With PET-OMAD-S (machine-learned potential), we obtain for MgLa3O (Pm-3m) (remark: without LO-TO splitting) a highest Γ-point phonon frequency of 246 cm^-1. Calculations on MnScAsO (P4/nmm) with HISS (remark: doubtful; without LO-TO splitting) yield a highest Γ-point phonon frequency of 504 cm^-1. With DFT-PBEsol, we obtain for SnGa2HgAs4 (I-42m) (remark: without LO-TO splitting) a highest Γ-point phonon frequency of 240 cm^-1. Calculations on Co7Ir (Fm-3m) (with the lattice vectors of IrRh7) with PET-OMat-S (machine-learned potential) (remark: without LO-TO splitting) yield a highest Γ-point phonon frequency of 119 cm^-1. Calculations on Zn2GeSiN4 (I-42m) with PET-OMat-S (machine-learned potential) (remark: without LO-TO splitting) yield a highest Γ-point phonon frequency of 758 cm^-1. With PET-OMat-S (machine-learned potential), we obtain for HgMg3Te4 (P-43m) (-1.5% [001] uniaxial strain) (remark: without LO-TO splitting) a highest Γ-point phonon frequency of 257 cm^-1. Calculations on MnCr2Ta (F-43m) with DFT-HSE06 (remark: without LO-TO splitting) yield a highest Γ-point phonon frequency of 311 cm^-1. Calculations on InHgZrHf (I4/mmm) (at a pressure of 15 GPa) with DFT-PBEsol (remark: without LO-TO splitting) yield a highest Γ-point phonon frequency of 238 cm^-1. With r2SCAN+D3(BJ), we obtain for Mg5SeTe4 (I-4m2) (on the lattice of Mg5STe4) (remark: without LO-TO splitting) a highest Γ-point phonon frequency of 306 cm^-1. Calculations on PbCs2F6 (P-3m1) with DFT-r2SCAN (remark: without LO-TO splitting) yield a highest Γ-point phonon frequency of 500 cm^-1. Calculations on Ta7Ir (I4/mmm) with DFT-r2SCAN (remark: without LO-TO splitting) yield a highest Γ-point phonon frequency of 193 cm^-1. Calculations on Pt7Zn (Fm-3m) with DFT-r2SCAN (remark: without LO-TO splitting) yield a highest Γ-point phonon frequency of 205 cm^-1. Calculations on CoWZrSi2 (I-4m2) (+1.5% biaxial strain parallel to (110)) with DFT-r2SCAN (remark: without LO-TO splitting) yield a highest Γ-point phonon frequency of 482 cm^-1. Calculations on Ga2Fr2As2O (C2/m) with PET-MAD-S 1.6 (machine-learned potential) (remark: without LO-TO splitting) yield a highest Γ-point phonon frequency of 635 cm^-1. Calculations on Na3F2Cl (P-3m1) with DFT-PBEsol (remark: without LO-TO splitting) yield a highest Γ-point phonon frequency of 318 cm^-1. Calculations on B20 AlPt (+3.6% [111] uniaxial strain, lateral dimensions fixed) with DFT-PBEsol (remark: without LO-TO splitting) yield a highest Γ-point phonon frequency of 325 cm^-1. Calculations on Ga2In2S3Se (P3m1) (at a pressure of 4.5 GPa) with PET-MAD-S 1.6+D3(BJ) (machine-learned potential) (remark: without LO-TO splitting) yield a highest Γ-point phonon frequency of 353 cm^-1. Calculations on MgScZr (I4mm) with DFT-PBEsol (remark: without LO-TO splitting) yield a highest Γ-point phonon frequency of 237 cm^-1. With DFT-PBEsol, we obtain for Cu2GeS2Te (Imm2) (remark: without LO-TO splitting) a highest Γ-point phonon frequency of 362 cm^-1. With PET-OMAD-S (machine-learned potential), we obtain for TaSTe (F-43m) (remark: without LO-TO splitting) a highest Γ-point phonon frequency of 393 cm^-1. Calculations on La4O4TeS (Cmmm) (-0.8% biaxial strain in the (100) plane) with DFT-PBEsol (remark: without LO-TO splitting) yield a highest Γ-point phonon frequency of 541 cm^-1. Calculations on RhAs (P63/mmc) with MACE-MPA-0 (machine-learned potential) (remark: without LO-TO splitting) yield a highest Γ-point phonon frequency of 184 cm^-1. With BEEF-vdW, we obtain for Si6CSn2Ge3 (C2) (+1.6% biaxial strain in the (001) plane) (remark: without LO-TO splitting) a highest Γ-point phonon frequency of 583 cm^-1. Calculations on GaZn2Ti3 (P4/mmm) with HSEsol (remark: without LO-TO splitting) yield a highest Γ-point phonon frequency of 260 cm^-1. With DFT-PBEsol, we obtain for AgAuPdCa (I-4m2) (remark: without LO-TO splitting) a highest Γ-point phonon frequency of 226 cm^-1. With DFT-PBEsol, we obtain for Pb6S2Se3Te (C2/m) (remark: without LO-TO splitting) a highest Γ-point phonon frequency of 178 cm^-1. With DFT-PBEsol, we obtain for TiZr2HfN4 (Cmmm) (remark: without LO-TO splitting) a highest Γ-point phonon frequency of 577 cm^-1. In experiments on unstrained SnZnCu2S4 (I-4), the highest zone-centre phonon is 352 cm⁻¹ (single crystal, polarised Raman scattering). With DFT-r2SCAN, we obtain for primitive-mixed CuAu SnZnCu2S4 (-3.6% biaxial strain parallel to (001)) (remark: without LO-TO splitting) a highest Γ-point phonon frequency of 347 cm^-1. Calculations on CaCd2Sb2 (P-3m1) with DFT-PBEsol (remark: without LO-TO splitting) yield a highest Γ-point phonon frequency of 165 cm^-1. With DFT-PBEsol, we obtain for Cd3Be2STe4 (Imm2) (remark: without LO-TO splitting) a highest Γ-point phonon frequency of 526 cm^-1. With DFT-PBEsol, we obtain for Sn5Ge2Si3 (R3m) (at 1 GPa) (remark: without LO-TO splitting) a highest Γ-point phonon frequency of 363 cm^-1. With GFN1-xTB (tight binding), we obtain for W6Nb (R-3m) (remark: without LO-TO splitting) a highest Γ-point phonon frequency of 236 cm^-1.